SnBaS₂ in P2₁/c by r2SCAN meta-GGA → total magnetic moment per atom 0.00 Bohr magnetons per atom
Ga₁₂Ir₁₃Si₁₆ in Pm3̄m, neutral missing Ir atom by r2SCAN meta-GGA → change in net magnetic moment per vacancy 0.00 μ_B
Sc7Ti22TaW3N33 in P1, neutral N vacancy, N-rich by r2SCAN meta-GGA → ΔE_f 2.89 eV
Hf2In in P63/mmc by r2SCAN meta-GGA → E_f -0.17 eV/atom
Cd5In2Sn5O18 in P21/m by r2SCAN meta-GGA → density ρ 7.60 g cm⁻³, energy above the convex hull of competing phases 28 meV/atom, cohesive energy per atom 4.24 eV/atom
PrLi₂BO₄ in I4̄2m, (101)-oriented surface by r2SCAN meta-GGA → specific surface energy 1.01 J/m2
AlBaGe in P6̄m2, (112̄2)-oriented surface by r2SCAN meta-GGA → specific surface energy 0.68 J/m2
Hf₂SbN₂ in C2/m by HSE06 hybrid DFT → calculated energy gap 0.00 eV
Mg2RuCl6 in R-3 by G0W0 with spin-orbit coupling → calculated energy gap 4.19 eV
ordered CdSe₀.₂₅S₀.₇₅ in Pmn2₁, (110)-oriented surface by r²SCAN+rVV10 → specific surface energy 0.52 J/m2
Sc₆Sb₅Se in C2/m by r²SCAN+rVV10 → shear modulus G 45 GPa, Young's modulus E 113 GPa
ordered PtSb₀.₅As₁.₅ in P2₁, (001)-oriented surface by r²SCAN+rVV10 → specific surface energy 1.29 J/m2
AgTe in F4̄3m by r2SCAN meta-GGA → density ρ 6.32 g cm⁻³, cohesive energy per atom 2.49 eV/atom, D(E_F) 0.856 per eV per atom [experiment: AgTe (empressite, Pnma): density 7.51 g/cm³ (298 K)]
InGeF7 in P-1 by r2SCAN meta-GGA → density ρ 4.76 g cm⁻³, cohesive energy per atom 4.07 eV/atom
MnO in I4̄m2 by r²SCAN+U → cell volume per atom 13.2 Å^3/atom [experiment: MnO (Fm-3m): volume 10.97 Å³/atom (diffraction)]
In₂Se₃ in R3m by r²SCAN+rVV10 → calculated energy gap 0.97 eV [experiment: band gap 1.25 eV (alpha (3R), rhombohedral layered, 300 K, scanning tunnelling spectroscopy)]
Zr₆B₄AsN₃ in P6̄m2 by r2SCAN meta-GGA → cell volume per atom 12.4 Å^3/atom
Sr2NiF6 in P-3 by r²SCAN+U+rVV10 → cell volume per atom 12.7 Å^3/atom
BeCd₂CaTe₄ in I4̄ by HSE06 hybrid DFT → calculated energy gap 2.37 eV
CuMg4O5 in Pnnm, (001) surface by r²SCAN+U → specific surface energy 1.05 J/m2
InCa₃P₃ in Pnma by r2SCAN meta-GGA → bulk modulus K 52 GPa
ordered NiSe₀.₅S₀.₅ in R3m by r2SCAN meta-GGA → density ρ 6.35 g cm⁻³, energy above the convex hull of competing phases 30 meV/atom, cohesive energy per atom 4.08 eV/atom, D(E_F) 0.37 per eV per atom
Sr2Pt6Sn in Fm-3m by GGA-PBEsol → density ρ 13.34 g cm⁻³, energy above the convex hull of competing phases 257 meV/atom, D(E_F) 0.37 per eV per atom
Cu₄LaCa₂ in R3̄m by r²SCAN+rVV10 → E_f -0.10 eV/atom
TcW₁₇TaS₃₅ in Cm by r²SCAN+rVV10 → E_f -0.85 eV/atom
W₃HfCl₁₀ in C2/m, Cl-site S by r²SCAN+rVV10, against HSE06's band edges → donor ionisation energy (E_C − E_D) 3.67 eV, acceptor level position above E_v 1.48 eV, depth of the deepest CTL from the closest band edge 1.48 eV, acceptor PL peak energy 2.08 eV, defect capture barrier E_b (classical) 2.27 eV
K₆Rb₆Cs₂Si₄Te₃F₂₄ in I4̄m2 by r2SCAN meta-GGA → total magnetic moment per atom 0.00 Bohr magnetons per atom
Li2CdSe2 in P42/nmc, (103) surface by r²SCAN+rVV10 → specific surface energy 0.48 J/m2
GaTlO₂ in P1̄ by r2SCAN meta-GGA → E_f -1.49 eV/atom
Ba2In5As5 in Pnma by HSE06 hybrid DFT → calculated energy gap 0.60 eV
W₆AlN₉ in P6₃/mcm by r2SCAN meta-GGA → bulk modulus K 261 GPa
Ni₃Mn₂La in Cmmm, (100)-oriented surface by r2SCAN meta-GGA → work function 3.28 eV